First-principles data

Crystal & Symmetry & Case & Method & Result & experimental value \\
\hline
ordered Ge$_{0.25}$Si$_{0.75}$ & P2/m & -1.5% biaxial strain in the (010) plane, other dimensions held & optB88-vdW & lowest zone-center optical phonon frequency (negative if imaginary) 75.30 cm-1 & - \\
KAuSe$_2$ & P4/mbm & -3% biaxial strain in the (100) plane & r²SCAN+D3(BJ) & lowest zone-center optical phonon frequency (negative if imaginary) 26.06 cm-1 & - \\
ordered GeSe$_{0.25}$Te$_{0.75}$ & Cmmm & - & DFT-PBEsol & lowest zone-center optical phonon frequency (negative if imaginary) -89.18 cm-1 & - \\
BaY$_2$O$_2$ & I4/mmm & - & MACE-MPA-0 (machine-learned potential) & lowest zone-center optical phonon frequency (negative if imaginary) 29.91 cm-1 & - \\
Ga$_3$Al$_2$N$_4$P & R3m & +1% biaxial strain in the (10-10) plane, other dimensions held & DFT-PBEsol & lowest zone-center optical phonon frequency (negative if imaginary) 66.25 cm-1 & - \\
KLaSeTe & R3m & - & DFT-PBEsol & lowest zone-center optical phonon frequency (negative if imaginary) 88.93 cm-1; κ$_l$,avg (300 K) 2.389 W m⁻¹ K⁻¹; lattice thermal conductivity κ$_⊥$ (normal to c) at 300 K 2.991 W m⁻¹ K⁻¹; κ$_L$ along the c axis at 300 K 1.187 W m⁻¹ K⁻¹; average lattice thermal conductivity of the isotopically pure crystal at 300 K 2.427 W m⁻¹ K⁻¹ & - \\
In5As4Sb & Imm2 & - & DFT (r2SCAN) & lowest zone-center optical phonon frequency (negative if imaginary) 40.70 cm-1 & - \\
ordered Si$_{0.4375}$Ge$_{0.5625}$ & P3m1 & +2.4% uniaxial strain along [0001] & GFN1-xTB (tight binding) & lowest zone-center optical phonon frequency (negative if imaginary) 30.82 cm-1 & - \\
Ag3AuTe2 & R32, No. 155 & - & DFT (r2SCAN) & lowest zone-center optical phonon frequency (negative if imaginary) 14.83 cm-1 & - \\
orthorhombic ruthenium diboride & - & +1.5% shear strain between [001] and [100] & PET-OMat-S (machine-learned potential) & lowest zone-center optical phonon frequency (negative if imaginary) 166.8 cm-1 & - \\
KTaAs2 & I-42d & - & DFT-PBEsol & lowest zone-center optical phonon frequency (negative if imaginary) 15.10 cm-1 & - \\
ordered Cd$_{0.4}$Hg$_{0.6}$Te & R3m & -1% biaxial strain in the (0001) plane & Stillinger-Weber (force field) & lowest zone-center optical phonon frequency (negative if imaginary) 23.57 cm-1 & - \\
copper metasilicate & R$\bar{3}$ & - & DFT-PBEsol & lowest zone-center optical phonon frequency (negative if imaginary) 161.1 cm-1 & - \\
cubic silicon nitride & - & +0.8% uniaxial strain along [001] & DFT (r2SCAN) & lowest zone-center optical phonon frequency (negative if imaginary) 314.4 cm-1; κ$_l$,avg (300 K) 113.6 W m⁻¹ K⁻¹; lattice thermal conductivity κ$_⊥$ (normal to c) at 300 K 114.1 W m⁻¹ K⁻¹; κ$_L$ along the c axis at 300 K 112.6 W m⁻¹ K⁻¹; average lattice thermal conductivity of the isotopically pure crystal at 300 K 116.9 W m⁻¹ K⁻¹ & unstrained Si3N4 (P63/m): thermal conductivity = 69 W/(m K) (in the basal plane, 300 K), thermal conductivity = 180 W/(m K) (along c, 300 K); unstrained Si3N4 (phase not stated): thermal conductivity = 0.19 W/(cm K) (300 K) \\
Nb$_2$VMn & Fm$\bar{3}$m & - & DFT (LDA) & lowest zone-center optical phonon frequency (negative if imaginary) 230.4 cm-1 & - \\
Ga$_3$AlPAs$_3$ & Pmm2 & +0.5% biaxial strain in the (001) plane & r²SCAN+D4 & lowest zone-center optical phonon frequency (negative if imaginary) 77.49 cm-1; direction-averaged optical dielectric constant 10.04; directionally averaged long-wavelength refractive index 3.169 & - \\
ScSnIO$_6$ & P312 & - & MACE-MPA-0 (machine-learned potential) & lowest zone-center optical phonon frequency (negative if imaginary) 67.79 cm-1 & - \\
CsAgS & P6$_3$/mmc & - & DFT-PBEsol & lowest zone-center optical phonon frequency (negative if imaginary) 46.99 cm-1 & - \\
RhSbS & P2$_1$3 & - & DFT-PBEsol & lowest zone-center optical phonon frequency (negative if imaginary) 107.6 cm-1; κ$_l$,avg (300 K) 23.84 W m⁻¹ K⁻¹; average lattice thermal conductivity of the isotopically pure crystal at 300 K 24.18 W m⁻¹ K⁻¹ & - \\
ordered AlAs$_{0.2}$Sb$_{0.8}$ & R3m & +2.25% shear strain between [0001] and [11-20] & MACE-MPA-0 (machine-learned potential) & lowest zone-center optical phonon frequency (negative if imaginary) 37.22 cm-1 & - \\
Au$_2$SnBr$_6$ & R$\bar{3}$ & at 4 GPa & optB88-vdW & lowest zone-center optical phonon frequency (negative if imaginary) 36.07 cm-1 & - \\
GaAl$_2$As$_3$ & P3m1 & - & DFT (r2SCAN) & lowest zone-center optical phonon frequency (negative if imaginary) 66.51 cm-1; κ$_l$,avg (300 K) 46.95 W m⁻¹ K⁻¹; lattice thermal conductivity κ$_⊥$ (normal to c) at 300 K 51.10 W m⁻¹ K⁻¹; κ$_L$ along the c axis at 300 K 38.65 W m⁻¹ K⁻¹; average lattice thermal conductivity of the isotopically pure crystal at 300 K 47.58 W m⁻¹ K⁻¹ & - \\
MgRh$_3$In$_2$ & P$\bar{3}$m1 & - & DFT-PBEsol & lowest zone-center optical phonon frequency (negative if imaginary) 116.3 cm-1; phonon-limited in-plane resistivity ρ$_{ab}$ at 300 K 3.811 uOhm cm; phonon contribution to the c-axis resistivity at 300 K 7.362 uOhm cm; dimensionless electron–phonon coupling λ$_{el}$-ph 0.056; mean free path of electrons at 300 K 53.51 nm & - \\
zinc-blende CdTe & F-43m & +2% uniaxial strain along [001] & DFT-PBEsol & lowest zone-center optical phonon frequency (negative if imaginary) 139.9 cm-1; κ$_l$,avg (300 K) 6.786 W m⁻¹ K⁻¹; lattice thermal conductivity κ$_⊥$ (normal to c) at 300 K 6.672 W m⁻¹ K⁻¹; κ$_L$ along the c axis at 300 K 7.012 W m⁻¹ K⁻¹; average lattice thermal conductivity of the isotopically pure crystal at 300 K 6.952 W m⁻¹ K⁻¹ & unstrained CdTe (F-43m): thermal conductivity = 6.28 W/(m K) (lattice part), thermal conductivity = 0.06 W/(cm K) (298 K, approximate value) \\